First-principles data

When YTlBr4 (Cmmm) is calculated with PBEsol (remark: without LO-TO splitting), the ω<sub>max</sub>(Γ) is 193 cm-1.

When MgZnO2 (P-4m2) is calculated with optB88-vdW (remark: without LO-TO splitting), the ω<sub>max</sub>(Γ) is 538 cm-1.

We ran MACE-MPA-0 (machine-learned potential) on MgGeN2 (P3m1) (+3% uniaxial strain along [0001]) (remark: without LO-TO splitting) and found that its ω<sub>max</sub>(Γ) is 764 cm-1.

We ran SevenNet-l3i5+D3(BJ) (machine-learned potential) on Cd<sub>2</sub>SSe (No. 160) (-1% biaxial strain in the (0001) plane) (remark: without LO-TO splitting) and found that its ω<sub>max</sub>(Γ) is 262 cm-1.

We ran PBE on cesium hexachlorogermanate (No. 225) (-2.25% biaxial strain in the (001) plane, other dimensions held) (remark: without LO-TO splitting) and found that its ω<sub>max</sub>(Γ) is 290 cm-1.

When KLaO<sub>2</sub> (No. 166) is calculated with SevenNet-0+D3(BJ) (machine-learned potential) (remark: without LO-TO splitting), the ω<sub>max</sub>(Γ) is 410 cm-1.

When silica (No. 15) is calculated with PBE (remark: without LO-TO splitting), the ω<sub>max</sub>(Γ) is 1219 cm-1. When SiO2 (P42/mnm) is measured, the highest zone-centre phonon is 966.2 cm⁻¹ (Raman).

We ran rev-vdW-DF2 on beta-tin selenide (No. 63) (+1% biaxial strain in the (010) plane) (remark: without LO-TO splitting) and found that its ω<sub>max</sub>(Γ) is 162 cm-1.

We ran PET-OMat-S+D3(BJ) (machine-learned potential) on InGa<sub>2</sub>Sb<sub>3</sub> (No. 21) (remark: without LO-TO splitting) and found that its ω<sub>max</sub>(Γ) is 211 cm-1.

We ran PBEsol on CdBe<sub>3</sub>SeTe<sub>3</sub> (No. 25) (remark: without LO-TO splitting) and found that its ω<sub>max</sub>(Γ) is 515 cm-1.

When In<sub>2</sub>AlGaP<sub>3</sub>As (No. 25) is calculated with PBE (remark: without LO-TO splitting), the ω<sub>max</sub>(Γ) is 378 cm-1.

We ran PBE+D3(BJ) on HfSSe (No. 11) (remark: without LO-TO splitting) and found that its ω<sub>max</sub>(Γ) is 311 cm-1.

We ran PBE on TlScTi2S6 (Pmm2) (remark: without LO-TO splitting) and found that its ω<sub>max</sub>(Γ) is 423 cm-1.

We ran PET-OMat-S (machine-learned potential) on TiCo<sub>2</sub>PtSi<sub>4</sub> (No. 6) (remark: without LO-TO splitting) and found that its ω<sub>max</sub>(Γ) is 407 cm-1.

We ran PET-OMAD-S (machine-learned potential) on Ti2MoVSi4 (Pmmm) (remark: without LO-TO splitting) and found that its ω<sub>max</sub>(Γ) is 417 cm-1.

When IrPdSi<sub>2</sub> (No. 31) is calculated with MACE-MPA-0 (machine-learned potential) (remark: without LO-TO splitting), the ω<sub>max</sub>(Γ) is 376 cm-1.

When Pd<sub>2</sub>InSn (No. 123) is calculated with PET-OMat-S (machine-learned potential) (remark: without LO-TO splitting), the ω<sub>max</sub>(Γ) is 147 cm-1.

When InGa<sub>3</sub>Te<sub>4</sub> (No. 156) (on the lattice of InGa3Se4) is calculated with PBE+D3(BJ) (remark: without LO-TO splitting), the ω<sub>max</sub>(Γ) is 320 cm-1.

We ran LDA on ZnGeN2 (P-6m2) (remark: doubtful: it relaxed to a cell whose proportions differ from the given one's by over 8%; without LO-TO splitting) and found that its ω<sub>max</sub>(Γ) is 637 cm-1. Measurements on ZnGeN2 (Pna21) find a highest zone-centre phonon of 785.9 cm⁻¹ (single crystal, polarized micro-Raman).

We ran PET-OMAD-S (machine-learned potential) on TiPd2Zn (Fm-3m) (remark: without LO-TO splitting) and found that its ω<sub>max</sub>(Γ) is 212 cm-1.

We ran PET-MAD-S 1.6 (machine-learned potential) on Ba<sub>2</sub>YTaF<sub>12</sub> (No. 21) (remark: without LO-TO splitting) and found that its ω<sub>max</sub>(Γ) is 627 cm-1.

We ran PBEsol on LaSc<sub>2</sub>S<sub>4</sub>I (No. 123) (-1% uniaxial strain along [100]) (remark: without LO-TO splitting) and found that its ω<sub>max</sub>(Γ) is 324 cm-1.

When HfTaC<sub>2</sub> (No. 123) is calculated with PBE (remark: without LO-TO splitting), the ω<sub>max</sub>(Γ) is 628 cm-1.

We ran rev-vdW-DF2 on ferrous chloride (No. 166) (remark: without LO-TO splitting) and found that its ω<sub>max</sub>(Γ) is 274 cm-1.

We ran PBE on YTlO<sub>3</sub> (No. 155) (on the lattice of YInO3) (remark: without LO-TO splitting) and found that its ω<sub>max</sub>(Γ) is 580 cm-1.

We ran PBEsol on wurtzite boron phosphide (remark: without LO-TO splitting) and found that its ω<sub>max</sub>(Γ) is 807 cm-1. In experiments on BP (zinc blende, F-43m), the highest zone-centre phonon is 794 cm⁻¹ (300 K, Raman scattering).

When SnSiO4 (Cmmm) is calculated with PBEsol (remark: without LO-TO splitting), the ω<sub>max</sub>(Γ) is 828 cm-1.

When CuSbCl<sub>4</sub> (No. 12) is calculated with PET-OMat-S+D3(BJ) (machine-learned potential) (remark: without LO-TO splitting), the ω<sub>max</sub>(Γ) is 246 cm-1.

We ran PBEsol on an ultrathin sheet of MgCdCl4 (remark: without LO-TO splitting) and found that its ω<sub>max</sub>(Γ) is 330 cm-1.

When alumina (No. 164) is calculated with PBEsol (remark: without LO-TO splitting), the ω<sub>max</sub>(Γ) is 714 cm-1. Experimentally, Al2O3 (corundum, R-3c) has a highest zone-centre phonon of 751 cm⁻¹ (ceramic, Raman backscattering).

We ran MACE-MPA-0 (machine-learned potential) on hexagonal Rb3Sb (P63/mmc) (-4.5% uniaxial strain along [1-100], other dimensions held) (remark: without LO-TO splitting) and found that its ω<sub>max</sub>(Γ) is 98 cm-1.

We ran Buckingham (force field) on anatase titanium dioxide (No. 141) (-2% biaxial strain in the (100) plane) (remark: without LO-TO splitting) and found that its ω<sub>max</sub>(Γ) is 925 cm-1. In experiments on unstrained TiO2 (anatase, I41/amd), the highest zone-centre phonon is 639 cm⁻¹ (powder, Raman).